Computed values

Calculations on ordered LiCl0.8Br0.2 (space group No. 139) with r2SCAN+rVV10 yield a volume per atom of 17.2 Å³/atom.

With PET-OMat-S (machine-learned potential), we obtain for BiCrO3 (space group R32) (-2% uniaxial strain along [0001]) a volume per atom of 13.3 Å³/atom. In the lab, unstrained BiCrO3 (C2/c) shows a volume of 11.77 Å³/atom (80 K, diffraction).

Calculations on BiInO2Se (space group No. 10) (at 10 GPa) with MACE-MPA-0 (machine-learned potential) yield a volume per atom of 17.8 Å³/atom.

With DFT-LDA, we obtain for β-HgS (space group No. 216) a volume per atom of 24.7 Å³/atom. Measurements on it find a volume of 25.05 Å³/atom (diffraction).

With PET-OMat-S (machine-learned potential), we obtain for PbSnSeTe (space group No. 123) (-1% uniaxial strain along [110]) a volume per atom of 31.6 Å³/atom.

Calculations on TiNiCu (space group No. 107) (+1% uniaxial strain along [110]) with DFT-LDA yield a volume per atom of 12.1 Å³/atom.

Calculations on SrCuSb (space group No. 194) with r2SCAN meta-GGA yield a volume per atom of 26.2 Å³/atom.

Calculations on Be12Ta (space group I4/mmm) with DFT (PBEsol) yield a volume per atom of 8.5 Å³/atom.

With PBE+U, we obtain for CaMnB3O7 (space group No. 67) a volume per atom of 9.2 Å³/atom.

Calculations on NbW2SiGe5 (space group No. 8) with DFT (PBE) yield a volume per atom of 15.6 Å³/atom.

Calculations on GeSi2 (space group P3m1) with DFT (PBE) yield a volume per atom of 21.4 Å³/atom.

With LAK, we obtain for Al3PAsSb (space group No. 156) (-1.5% biaxial strain in the (0001) plane) a volume per atom of 24.2 Å³/atom.